DFT results

Q: What does r²SCAN give for the (001) surface of Y2Rh2CuSi3 (Amm2) (ending in Y over Si and Cu)?
A: The work function Φ is 2.64 eV.

Task: estimate the r2SCAN+rVV10 result for a random alloy of Ti0.367Zr0.633S3 (P21/m).
Answer: E_mix 8.4 meV atom⁻¹, Ω (regular solution model) 0.144 eV per shared site, mass density 3.53 g cm⁻³ and (V − V_Vegard)/V_Vegard 0.5 %

Task: estimate the r²SCAN result for the (0001) surface of V2CP MAX phase (P63/mmc) (ending in P over V and, on the other side, ending in V over C).
Answer: mean surface excess energy per unit area 2.81 J/m2 and directionally averaged mean tensile surface stress f 5.5 N/m

Task: estimate the HSE06 result for the (10-10) surface of La3NiInS7 (P63) (ending in S over S and La, from the bulk band edges).
Answer: ionisation energy 6.22 eV

Task: estimate the r²SCAN result for A15 Nb3Bi(110) surface (top layer Bi, then Nb).
Answer: work function Φ 4.25 eV

Q: What does r2SCAN with HSE06 band edges give for O_{As} in CuPt-ordered GaAlAs2 (on the 3a site, fractional coordinates 0, 0, 0.12) (remark: further charges may be stable)?
A: The E(-/+) - E_VBM is 1.10 eV and the E_CBM - E(-/+) is 0.61 eV.

Q: What does HSE06 give for V_{S} in Zn2SeS (#156)?
A: The E(0/2+) - E_VBM is 1.31 eV and the E_CBM - E(0/2+) is 1.35 eV.

Q: What does r²SCAN give for L12 Mn3Ge(110) surface (top layer half a plane of Mn, then MnGe)?
A: The mean in-plane tensile surface stress is 0.8 N/m.

Q: What does r2SCAN+rVV10 give for VOF3 (#36)?
A: The average volume per atom is 12.0 Å^3/atom.
Measurements on VOF3 (P21/c) find a volume of 13.02 Å³/atom (183 K, diffraction).

Task: estimate the r2SCAN with HSE06 band edges result for O vacancy in K7BaY2B15O30 (R32) (site 18f at 0.01 0.82 0.08) (remark: further charges may be stable).
Answer: zero-phonon line for hole capture in charge state +1 3.31 eV, d_FC (hole capture, initial charge state +1) 2.93 eV, ⟨ħω⟩ (h⁺ capture, initial q = +1) 72 meV and classical barrier for nonradiative hole capture in charge state +1 0.01 eV

Task: estimate the HSE06 result for Al on Si's site next to C on Si's site in beta-Si3N4 (P63/m).
Answer: net spin moment at charge 0 1 Bohr magnetons, net spin moment at charge -1 0 Bohr magnetons, net spin moment at charge -2 1 Bohr magnetons and net spin moment at charge -3 0 Bohr magnetons

Task: estimate the r²SCAN result for a configurationally random alloy of Y0.75In1.25O3 (#206).
Answer: average volume per atom 13.8 Å^3/atom